{"formula": "NbCuCo2", "sg": "P4/mmm, No. 123", "xc": "SevenNet-0 (machine-learned potential)", "remark": "doubtful: it relaxed to a cell whose proportions differ from the given one's by over 8%; without LO-TO splitting", "highest zone-center phonon [cm⁻¹]": 217}
{"formula": "TaNbMo4", "sg": "F-43m, No. 216", "xc": "SevenNet-0 (machine-learned potential)", "remark": "without LO-TO splitting", "highest zone-center phonon [cm⁻¹]": 269}
{"formula": "TiPtSi", "sg": "F-43m, No. 216", "xc": "optB88-vdW", "remark": "without LO-TO splitting", "highest zone-center phonon [cm⁻¹]": 281}
{"formula": "BaHg", "sg": "Pm-3m, No. 221", "xc": "DFT-PBEsol", "remark": "without LO-TO splitting", "highest zone-center phonon [cm⁻¹]": 76}
{"formula": "Sr3GeSe4", "sg": "Pm-3m, No. 221", "xc": "PET-MAD-S 1.6 (machine-learned potential)", "remark": "without LO-TO splitting", "highest zone-center phonon [cm⁻¹]": 168}
{"formula": "Ge7Sn", "sg": "P3m1", "case": "-1.5% biaxial strain in the (0001) plane", "xc": "SevenNet-l3i5 (machine-learned potential)", "remark": "without LO-TO splitting", "highest zone-center phonon [cm⁻¹]": 229, "observed": "Ge0.875Sn0.125 (alloy, diamond cubic, biaxially strained, Fd-3m): highest zone-centre phonon = 295 cm⁻¹ (film, 125 K, Raman spectroscopy)"}
{"formula": "HfTiS4", "sg": "P-3m1, No. 164", "case": "-2% equibiaxial strain in (0001)", "xc": "r²SCAN+D3(BJ)", "remark": "without LO-TO splitting", "highest zone-center phonon [cm⁻¹]": 389}
{"formula": "LaLuSi2O7", "sg": "C2, No. 5", "xc": "SevenNet-0 (machine-learned potential)", "remark": "without LO-TO splitting", "highest zone-center phonon [cm⁻¹]": 958}